Simulation summary

Compound & Symmetry & System & Method & Remark & Result & expt. \\
\hline
Pd$_{3}$ZnIn$_{2}$(110) surface & P4/mmm & film thickness 11.2 Å & r²SCAN & - & E$_{vac}$ − E$_{F}$ 4.59 eV & - \\
Ag$_{2}$CdSiS$_{4}$ & Pmn2$_{1}$ & Cr atom occupying a Cd lattice site, substitution level 1/4 & DD-PBE0 & - & theoretical widest gap in the density of states around E$_{F}$ 2.012 eV; theoretical energy gap between occupied and unoccupied states 2.012 eV; total magnetic moment per cell 4 μB; largest local spin magnetic moment μ$_{spin}$ 3.514 μB & undoped Ag2CdSiS4 (Pmn21): band gap 2.56 eV (powder, diffuse reflectance) \\
TiRuIrAl(110) surface & F$\bar{4}$3m & film thickness 8.5 Å & LDA & doubtful & E$_{vac}$ − E$_{F}$ 4.84 eV & - \\
trigonal silver fulminate (AgNCO) & R$\bar{3}$ & Zn atom occupying an Ag lattice site, substitution level 1/6 & LDA & doubtful: it includes the strain energy of another functional's geometry & substitutional energy 0.29 eV & - \\